Simulation summary

1. Co₂NiSi₆ (No. 139), -2.4% (001) biaxial strain: PBEsol calculated Eg 0.00 eV
2. FeB (No. 62), uniaxial [010] strain of -1.2%: PBEsol atomic volume 7.7 Å³ per atom; vs observed: unstrained FeB (Pnma): volume 8.23 Å³/atom (300 K, diffraction)
3. Li₂TaNbO₆ (No. 146), uniaxial [0001] strain of -0.75%: PBEsol energy relative to the unstrained structure 0.399 meV atom⁻¹, uniaxial tensile stress (negative in compression) -1.585 GPa
4. In6Sb5Bi (P-4m2): PET-OMAD-S (machine-learned potential) bulk modulus B 44 GPa
5. KNaFeF₄ (No. 38): r2SCAN calculated Eg 1.33 eV
6. CdHgSSe (No. 160), -1% (0001) biaxial strain: revPBE minimum optical phonon frequency ω_min at the Γ point (imaginary modes negative) 26.41 1/cm
7. YV₂F₁₁ (No. 140): PBE+U maximum site-projected spin moment 0.990 Bohr magnetons
8. TiVO₄ (No. 119), -2% (110) biaxial strain: PBEsol+U magnetization M 0.17 μ_B/atom
9. ordered TiS₁.₇₅Se₀.₂₅ (No. 156): r2SCAN+D3(BJ) mean density of states in a window of roughly ±0.4 eV centred on EF 0.264 states/eV per atom
10. K₅LiS₃ (No. 189): PBE calculated Eg 1.60 eV
11. ordered Hf₀.₇₅Zr₀.₂₅O₂ (No. 38), +1.5% (001) biaxial strain: PBE energy relative to the unstrained structure 8.229 meV atom⁻¹, ⟨σ∥⟩ (tension positive) 7.979 GPa
12. Fe₂Co₃Ni₃ (No. 47): MEAM (force field) atomic volume 11.2 Å³ per atom
13. Sr₃SiSe (No. 156): HSE06@PBE calculated Eg 0.98 eV
14. ordered Mg₀.₅Zn₀.₅Se (No. 156), +2.25% [112̄0] uniaxial strain, lateral dimensions fixed: PET-OMat-S+D3(BJ) (machine-learned potential) energy relative to the unstrained structure 3.072 meV atom⁻¹, uniaxial tensile stress (negative in compression) 1.762 GPa
15. PdNi₃Si₄ (No. 26): PBE+rVV10L mean density of states in a window of roughly ±0.4 eV centred on EF 0.290 states/eV per atom
16. CaZrB₄C₄ (No. 83): MACE-MPA-0 (machine-learned potential) formation energy from the elements -0.32 eV atom⁻¹